Calculated properties

formula; symmetry; case; expt.; method; remark; result
Ti5C4; I4/m; -; -; DFT-LDA; -; mean density of states in a window of roughly ±0.2 eV centred on EF 0.299 states/eV per atom
Ir3PtNi2; P3m1; -; -; SevenNet-l3i5 (machine-learned potential); -; "stiffness matrix element C44 74.21 GPa; Hill-averaged Poisson ratio 0.349; aggregate compressional wave velocity VP 4.630 km s⁻¹; isotropic aggregate VS 2.228 km s⁻¹; Debye temperature from elastic constants 309.9 K"
Fe2MnPt; Fm-3m; -; -; PBEsol+DMFT; -; "largest paramagnetic-state d-shell local moment at long times 3.456 μB; largest unscreened (instantaneous) d-shell local moment 3.647 μB"
FeRh3Al2; P4/mmm; biaxial ε∥ = -2.4%, (001) plane; -; PBEsol+DMFT; -; "largest paramagnetic-state d-shell local moment at long times 2.876 μB; largest unscreened (instantaneous) d-shell local moment 3.024 μB"
MgCu2TiTe4; I-42m; -; -; r²SCAN; -; "isotropic shear modulus μ (Hill approximation) 13.99 GPa; VRH-averaged elastic modulus E 38.43 GPa; stiffness matrix element C11 64.04 GPa; stiffness matrix element C12 44.59 GPa; stiffness matrix element C13 43.56 GPa"
FeRh2Al4; I4/mmm; -; -; PBEsol+DMFT; -; "largest paramagnetic-state d-shell local moment at long times 0.229 μB; largest unscreened (instantaneous) d-shell local moment 1.680 μB; quasiparticle mass enhancement 1.193"
NO; P21/c; -; -; r²SCAN+D3(BJ); doubtful: it relaxed to a cell whose proportions differ from the given one's by over 8%; average electron effective mass 3.04 m_0
SrFe2O6; P-31m; -; -; r²SCAN; not the ground state; maximum local spin moment 2.470 μB
MnFe6Al5; Cmmm; biaxial ε∥ = -2%, (001) plane; -; GGA-PBEsol; -; net spin moment 0.4 Bohr magnetons per atom
CsMg3CdSb3; Pmm2; -; -; GGA-PBEsol; -; "mh* (harmonic average over directions) 0.503 m_0; isotropic shear modulus μ (Hill approximation) 14.90 GPa; VRH-averaged elastic modulus E 37.03 GPa; Hill-averaged Poisson ratio 0.243; aggregate compressional wave velocity VP 3.107 km s⁻¹"
Pd2Se3; R-3m; -; -; DFT-LDA; -; mean density of states in a window of roughly ±0.2 eV centred on EF 0.353 states/eV per atom
Mn3FePd2; P4/mmm; -; -; PET-OMat-S (machine-learned potential); doubtful: it relaxed to a cell whose proportions differ from the given one's by over 8%; formation energy per atom -0.1 eV/atom
Fe2Pt3Co7; C2/m; -; -; SOGGA; -; "mean density of states in a window of roughly ±0.4 eV centred on EF 1.073 states/eV per atom; DOS spin polarization near EF -57.53 %; maximum local spin moment 2.829 μB"
Tl4MnSnF12; R-3m; -; -; GGA-PBEsol; -; V/N 17 Å3/atom
Ru2As3Bi; Pm; -; -; r²SCAN; -; "volumetric mass density 9.422 g/cm^3; mean nearest-neighbour distance 2.488 angstrom; lattice parameter along the a axis 5.634 angstrom; b 3.102 angstrom; c 6.417 angstrom; β (conventional cell) 92.18 deg"
TiFe2In; P4/mmm; -; -; r²SCAN; doubtful: it relaxed to a cell whose proportions differ from the given one's by over 8%; "mean density of states in a window of roughly ±0.2 eV centred on EF 0.807 states/eV per atom; mean carrier speed at the Fermi energy 3.051 10⁵ m/s; DOS spin polarization near EF -26.41 %; maximum local spin moment 2.675 μB; orbital part of the moment on the most strongly magnetic element 0.081 μB"
KSc2NbO6; C2/m; -; -; GGA-PBEsol; -; formation energy per atom -3.0 eV/atom
In2Cu3SnSb3; Cm; uniaxial [010] strain of -1.5%; -; PET-MAD-S 1.6 (machine-learned potential); -; V/N 22 Å3/atom
TiCr2NbO8; C222; P = 6 GPa; -; r²SCAN+SOC; -; net spin moment 0.4 Bohr magnetons per atom
Ta2O5; C2/m; -; -; WC; -; average electron effective mass 0.72 m_0
TiCl2; Fmm2; +1% biaxial strain in the (010) plane; -; r²SCAN+D3(BJ); doubtful; average electron effective mass 1.25 m_0
Hf4GaGeSi2; P-6m2; -; -; rSCAN; doubtful: it includes the strain energy of another functional's geometry; formation energy per atom -0.5 eV/atom
merenskyite (PdTe2); -; -; volume = 23.90 Å³/atom (113 K, diffraction); GGA-PBEsol; -; V/N 24 Å3/atom
Mn2Ga2AlIn; Pmm2; Pmm2 ordering, 0% unlike pairs; -; r²SCAN; doubtful; V/N 18 Å3/atom
ordered Cd0.25Mg0.75O; Pmm2; -; -; GGA-PBEsol; -; bulk modulus B 116 GPa
MgAsP; C222; sheared by +0.75% between the [001] and [010] axes; -; GGA-PBEsol; -; theoretical direct band gap 0.941 eV
Sc3Al; Pm-3m; -; -; SevenNet-0 (machine-learned potential); -; bulk modulus B 64 GPa
InGaS3; Cmc21; +2.4% equibiaxial strain in (010), other strain components zero; -; PBEsol+D3; -; mh* (harmonic average over directions) 0.848 m_0
tetragonal CsPbBr3; -; -; -; TASK; -; theoretical direct band gap 3.192 eV
C13H16Ru; P-1; P = 8 GPa; C13H16Ru (P-1) at ambient pressure: volume = 8.54 Å³/atom (100 K, diffraction); HSE06+D3(BJ); -; V/N 6 Å3/atom
TiMnAu4Zn2; P4/mmm; -; -; PET-OMat-S (machine-learned potential); without LO-TO splitting; highest-frequency Γ mode without LO–TO splitting 207 1/cm
BiFeO3; P4mm; -; BiFeO3 (R3c): ordered moment = 3.9 μB (for Fe, give or take 0.2, including the spin that spreads onto neighbouring oxygen, at 5 K, by inelastic neutron scattering, on a single crystal); rSCAN; -; maximum local spin moment 3.902 μB